DFT results

rhombohedral TiCdO3 by r2SCAN+rVV10 -> density 5.91 g/cm³, energy above competing phases -31 meV/atom, cohesive energy 5.56 eV/atom [experimental value: density 5.8 g/cm³ (ilmenite)]
SnTi4C3 [R-3m] by r2SCAN meta-GGA -> density 5.73 g/cm³, energy above competing phases 25 meV/atom, cohesive energy 6.49 eV/atom, states at Fermi level 0.38 per eV per atom
MgS [P3m1] by r2SCAN meta-GGA -> density 2.15 g/cm³, energy above competing phases 70 meV/atom, cohesive energy 3.94 eV/atom [experimental value: MgS (Fm-3m): density 2.66 g/cm³ (calculated from X-ray cell), cohesive energy 4.04 eV per atom (with the zero-point energy taken out)]
Si3Cl4F6 [P-1] by r2SCAN+rVV10 -> density 2.14 g/cm³, energy above competing phases 62 meV/atom, cohesive energy 4.40 eV/atom
Li2Si3B2O10 [Fdd2] by r2SCAN meta-GGA -> density 2.72 g/cm³, energy above competing phases 32 meV/atom, cohesive energy 6.19 eV/atom
AuMgSb [P6_3/mmc] by DFT (PBE) -> density 8.70 g/cm³, energy above competing phases 257 meV/atom, cohesive energy 2.59 eV/atom, states at Fermi level 0.45 per eV per atom
NiTlO3 [R3] by r2SCAN+U -> density 9.50 g/cm³, energy above competing phases 60 meV/atom
Cd3Pt2La [P6/mmm] by r2SCAN meta-GGA -> density 11.18 g/cm³, energy above competing phases 87 meV/atom, cohesive energy 3.68 eV/atom, states at Fermi level 0.49 per eV per atom